rutile VO2 [P4_2/mnm] by DFT (PBE) => mean atomic volume 10.0 Å³ per atom [measured: volume 9.77 Å³/atom (diffraction)]
TcO2 [Fm-3m] by optB86b-vdW => mean atomic volume 9.4 Å³ per atom
wurtzite MgO [P63mc], +2% biaxial strain in the (10-10) plane by r2SCAN+D3(BJ) => mean atomic volume 11.8 Å³ per atom [measured: unstrained MgO (Fm-3m): volume 9.44 Å³/atom (diffraction)]
AuAg3In [R3m], -1.5% biaxial strain in the (0001) plane by PET-OMAD-S (machine-learned potential) => mean atomic volume 17.6 Å³ per atom
La2PbHfO6 [R-3] by MACE-MPA-0 (machine-learned potential) => mean atomic volume 16.7 Å³ per atom
tetragonal BaTiO3 [P4mm], +2.4% uniaxial strain along [001] by rigid-ion Morse (force field) (remark: doubtful) => mean atomic volume 12.9 Å³ per atom [measured: unstrained BaTiO3 (P4mm): volume 12.86 Å³/atom (diffraction)]
InAlGa2N3P [Pm], -1% biaxial strain in the (001) plane by RPBE => mean atomic volume 14.8 Å³ per atom
ZnGeSb2 [R3m] by PET-MAD-S 1.6 (machine-learned potential) => mean atomic volume 28.8 Å³ per atom
2H-WSe2 [P63/mmc] by r2SCAN+rVV10 => mean atomic volume 20.7 Å³ per atom [measured: volume 20.15 Å³/atom (diffraction)]
ordered Ga0.75Al0.25N [Pm], at 16 GPa by DFT (PBEsol) => mean atomic volume 10.4 Å³ per atom
InGaAlN3 [P3m1] by PBEsol+D3 => mean atomic volume 12.4 Å³ per atom
YNbO4 [P21], at 6 GPa by DFT (PBEsol) => mean atomic volume 11.3 Å³ per atom [measured: YNbO4 (C2/c) at ambient pressure: volume 12.36 Å³/atom (diffraction)]
TiMoCo4 [F-43m], +0.5% uniaxial strain along [111] by DFT (PBEsol) => mean atomic volume 11.7 Å³ per atom
PdCoOS [R3m], -1% biaxial strain in the (11-20) plane by DFT (PBEsol) => mean atomic volume 12.4 Å³ per atom
WCrO6 [P2_1/m] by rev-vdW-DF2 => mean atomic volume 12.2 Å³ per atom
In2PAs [R3m] by PBE+D3 => mean atomic volume 27.8 Å³ per atom
3R-TaS2 [R3m], at 0.5 GPa by r2SCAN+D3(BJ) => mean atomic volume 19.2 Å³ per atom [measured: TaS2 (Fmm2) at ambient pressure: volume 35.06 Å³/atom (diffraction)]
K2SeBr6 [Fm-3m], +1% uniaxial strain along [111] by DFT (PBE) => mean atomic volume 33.9 Å³ per atom [measured: unstrained K2SeBr6 (Fm-3m): volume 30.91 Å³/atom (diffraction)]
TaW [Cmmm], -1.2% biaxial strain in the (100) plane by DFT (PBE) => mean atomic volume 16.8 Å³ per atom
InGaAlP3 [P3m1], +1% biaxial strain in the (0001) plane by DFT (PBEsol) => mean atomic volume 22.2 Å³ per atom
δ-NbN by SCAN => mean atomic volume 11.0 Å³ per atom [measured: volume 10.47 Å³/atom (diffraction)]
CuO [P4_2/mmc], +1.5% uniaxial strain along [001] by DFT (PBE) => mean atomic volume 11.3 Å³ per atom [measured: unstrained CuO (C2/c): volume 9.85 Å³/atom (diffraction)]
TaGeC2 [P6_3mc] by DFT (r2SCAN) => mean atomic volume 13.2 Å³ per atom
cubic perovskite BaRuO3, at 8 GPa by DFT (r2SCAN) (remark: doubtful) => mean atomic volume 12.4 Å³ per atom [measured: BaRuO3 (R-3m) at ambient pressure: volume 13.78 Å³/atom (diffraction)]
B2 NiAl, -2% uniaxial strain along [111] by DFT (PBEsol) => mean atomic volume 11.6 Å³ per atom [measured: unstrained NiAl (Pm-3m): volume 11.96 Å³/atom (diffraction)]
YAgO2 [P6_3/mmc] by optB88-vdW => mean atomic volume 16.7 Å³ per atom
W2Mo2Se3Te5 [P3m1], +1.6% biaxial strain in the (0001) plane by rev-vdW-DF2 => mean atomic volume 24.0 Å³ per atom
HfPbSi4N8 [Pm] by GFN1-xTB (tight binding) => mean atomic volume 12.9 Å³ per atom
CoPdNi2Ge4 [Pm] by DFT (PBEsol) => mean atomic volume 13.7 Å³ per atom
KCa4AsO3 [P-6m2], -1% biaxial strain in the (10-10) plane by DFT (PBE) => mean atomic volume 24.2 Å³ per atom
Ba2MnTl2O6 [I4/mmm] by PBE+U => mean atomic volume 16.6 Å³ per atom
Fe3AuSi6 [R-3m] by DFT (PBE) => mean atomic volume 13.9 Å³ per atom